{"formula": "IrCS4", "sg": "P21/c", "case": "-0.75% uniaxial strain along [100]", "xc": "DFT (PBE)", "mean density of states in a window of roughly ±0.4 eV centred on EF [states/eV per atom]": 0.133}
{"formula": "TaVNbCN2", "sg": "Amm2", "xc": "r2SCAN meta-GGA", "mean density of states in a window of roughly ±0.4 eV centred on EF [states/eV per atom]": 0.289}
{"formula": "LiMnAs", "sg": "P4/nmm", "case": "+1% biaxial strain in the (001) plane", "xc": "DFT-LDA", "mean density of states in a window of roughly ±0.4 eV centred on EF [states/eV per atom]": 0.327, "largest local magnetic moment (spin contribution) [μB]": 3.251, "measured": "LiMnAs (P4/nmm): ordered moment = 3.72 μB (for Mn, at 1.6 K, by neutron diffraction, on a powder)"}
{"formula": "MnFePt2", "sg": "Pmmm", "case": "+1.6% uniaxial strain along [010], other dimensions held", "xc": "DFT (PBE)", "mean density of states in a window of roughly ±0.4 eV centred on EF [states/eV per atom]": 0.647, "largest local magnetic moment (spin contribution) [μB]": 3.614, "E(ε) − E(0) [meV/atom]": 2.516, "applied uniaxial stress (σ > 0 for tension) [GPa]": 4.357}
{"formula": "ZrVTa2Ti2C6", "sg": "P3m1", "case": "-3% biaxial strain in the (0001) plane, other dimensions held", "xc": "DFT (PBE)", "mean density of states in a window of roughly ±0.4 eV centred on EF [states/eV per atom]": 0.293}
{"formula": "NbW3Se8", "sg": "Pmm2", "case": "+2.4% uniaxial strain along [100]", "xc": "GFN1-xTB (tight binding)", "mean density of states in a window of roughly ±0.4 eV centred on EF [states/eV per atom]": 0.307, "E(ε) − E(0) [meV/atom]": 4.757, "applied uniaxial stress (σ > 0 for tension) [GPa]": 3.260}
{"formula": "Sn2Si4CGe5", "sg": "Cm", "xc": "r2SCAN meta-GGA", "mean density of states in a window of roughly ±0.4 eV centred on EF [states/eV per atom]": 0.100}
{"formula": "Ag5Cu2Al5", "sg": "P3m1", "xc": "rev-vdW-DF2", "remark": "doubtful", "mean density of states in a window of roughly ±0.4 eV centred on EF [states/eV per atom]": 0.348}
{"formula": "Fe7Si4", "sg": "P-6m2", "case": "on the lattice of Fe7Ge4", "xc": "DFT-LDA", "mean density of states in a window of roughly ±0.4 eV centred on EF [states/eV per atom]": 1.055, "spin polarization P close to the Fermi level [%]": -31.98, "largest local magnetic moment (spin contribution) [μB]": 2.211}
{"formula": "mu-Ta7Co6", "xc": "r2SCAN meta-GGA", "mean density of states in a window of roughly ±0.4 eV centred on EF [states/eV per atom]": 0.960}
{"formula": "NbW2MoSe8", "sg": "Pmm2", "case": "+3% uniaxial strain along [001]", "xc": "PBE+D3(BJ)", "remark": "doubtful", "mean density of states in a window of roughly ±0.4 eV centred on EF [states/eV per atom]": 0.264}
{"formula": "CsPd2F5", "sg": "Imma", "case": "+2.25% biaxial strain in the (001) plane, other dimensions held", "xc": "DFT (PBE)", "mean density of states in a window of roughly ±0.4 eV centred on EF [states/eV per atom]": 0.546, "E(ε) − E(0) [meV/atom]": 4.171, "half-trace of the in-plane stress tensor (compression negative) [GPa]": 1.710}
{"formula": "VNb2CN2", "sg": "C2/m", "case": "at 8 GPa", "xc": "PBE+rVV10L", "mean density of states in a window of roughly ±0.4 eV centred on EF [states/eV per atom]": 0.506}
{"formula": "TiVO4", "sg": "Pnc2", "case": "-1% uniaxial strain along [001]", "xc": "r2SCAN meta-GGA", "mean density of states in a window of roughly ±0.4 eV centred on EF [states/eV per atom]": 0.261, "spin polarization P close to the Fermi level [%]": 99.72, "largest local magnetic moment (spin contribution) [μB]": 1.022, "E(ε) − E(0) [meV/atom]": 0.854, "applied uniaxial stress (σ > 0 for tension) [GPa]": -2.514}
{"formula": "NaY2Zn8In", "sg": "Pmm2", "case": "+0.8% uniaxial strain along [001]", "xc": "DFT-LDA", "mean density of states in a window of roughly ±0.4 eV centred on EF [states/eV per atom]": 0.477}
{"formula": "MoTiS4", "sg": "P-3m1", "case": "-1.5% biaxial strain in the (0001) plane", "xc": "PBE+D3(BJ)", "remark": "doubtful: the average over energy may be far from the value at the Fermi level itself, and can even change the other way", "mean density of states in a window of roughly ±0.4 eV centred on EF [states/eV per atom]": 0.192}
{"formula": "HfTaTi2O8", "sg": "Pmmm", "case": "-1% biaxial strain in the (001) plane", "xc": "DFT (PBEsol)", "mean density of states in a window of roughly ±0.4 eV centred on EF [states/eV per atom]": 0.416, "spin polarization P close to the Fermi level [%]": 19.87, "largest local magnetic moment (spin contribution) [μB]": 0.283, "E(ε) − E(0) [meV/atom]": 4.445, "half-trace of the in-plane stress tensor (compression negative) [GPa]": -6.049}
{"formula": "Mo3NbS8", "sg": "P-6m2", "xc": "DFT-LDA", "mean density of states in a window of roughly ±0.4 eV centred on EF [states/eV per atom]": 0.201}
{"formula": "Fe3CoPt4Ag4", "sg": "Pmm2", "xc": "r2SCAN meta-GGA", "mean density of states in a window of roughly ±0.4 eV centred on EF [states/eV per atom]": 0.597, "spin polarization P close to the Fermi level [%]": -59.34, "largest local magnetic moment (spin contribution) [μB]": 3.414}
{"formula": "ordered Hf1.5Ti0.5NbN3", "sg": "C2/m", "case": "-3% uniaxial strain along [001]", "xc": "DFT (PBEsol)", "mean density of states in a window of roughly ±0.4 eV centred on EF [states/eV per atom]": 0.356}
{"formula": "VSi5C6", "sg": "P-4m2", "case": "at 7.5 GPa", "xc": "GFN1-xTB (tight binding)", "mean density of states in a window of roughly ±0.4 eV centred on EF [states/eV per atom]": 0.372}
{"formula": "ordered HfS1.25Se0.25Te0.5", "sg": "P3m1", "case": "on the lattice of Mo4S5SeTe2", "xc": "r²SCAN+rVV10", "remark": "doubtful", "mean density of states in a window of roughly ±0.4 eV centred on EF [states/eV per atom]": 0.492}
{"formula": "In4Al2N3Sb3", "sg": "P3m1", "xc": "LAK", "mean density of states in a window of roughly ±0.4 eV centred on EF [states/eV per atom]": 0.156}
{"formula": "insizwaite (PtBi2)", "xc": "LAK", "mean density of states in a window of roughly ±0.4 eV centred on EF [states/eV per atom]": 0.305}
{"formula": "Co2Ni3Si10", "sg": "R-3m", "case": "-0.8% biaxial strain in the (0001) plane", "xc": "DFT (PBEsol)", "mean density of states in a window of roughly ±0.4 eV centred on EF [states/eV per atom]": 0.211, "E(ε) − E(0) [meV/atom]": 1.814, "half-trace of the in-plane stress tensor (compression negative) [GPa]": -2.945}
{"formula": "Sr3FeMoO7", "sg": "I4mm", "xc": "DFT (PBE)", "remark": "doubtful", "mean density of states in a window of roughly ±0.4 eV centred on EF [states/eV per atom]": 0.334, "spin polarization P close to the Fermi level [%]": -37.08, "largest local magnetic moment (spin contribution) [μB]": 3.326}
{"formula": "Fe4BiP", "sg": "P4mm", "xc": "SCAN", "mean density of states in a window of roughly ±0.4 eV centred on EF [states/eV per atom]": 0.663, "largest local magnetic moment (spin contribution) [μB]": 2.744}
{"formula": "V2STe2", "sg": "P3m1", "case": "-3.6% biaxial strain in the (0001) plane, other dimensions held", "xc": "DFT (PBE)", "remark": "doubtful", "mean density of states in a window of roughly ±0.4 eV centred on EF [states/eV per atom]": 0.620, "largest local magnetic moment (spin contribution) [μB]": 0.876, "E(ε) − E(0) [meV/atom]": 42.79}
{"formula": "PbRe2O6", "sg": "R-3m", "case": "+1.2% uniaxial strain along [0001]", "xc": "DFT (PBE)", "mean density of states in a window of roughly ±0.4 eV centred on EF [states/eV per atom]": 0.411, "applied uniaxial stress (σ > 0 for tension) [GPa]": 4.548}
{"formula": "Zr4Al3C6", "sg": "P63/mmc", "case": "+1.5% uniaxial strain along [0001]", "xc": "AM05", "mean density of states in a window of roughly ±0.4 eV centred on EF [states/eV per atom]": 0.100}
{"formula": "TiMo2ReTe8", "sg": "P-6m2", "case": "at 3 GPa", "xc": "optB88-vdW", "mean density of states in a window of roughly ±0.4 eV centred on EF [states/eV per atom]": 0.448}
{"formula": "Sn3As4", "sg": "P63/m", "xc": "DFT (PBEsol)", "mean density of states in a window of roughly ±0.4 eV centred on EF [states/eV per atom]": 0.307}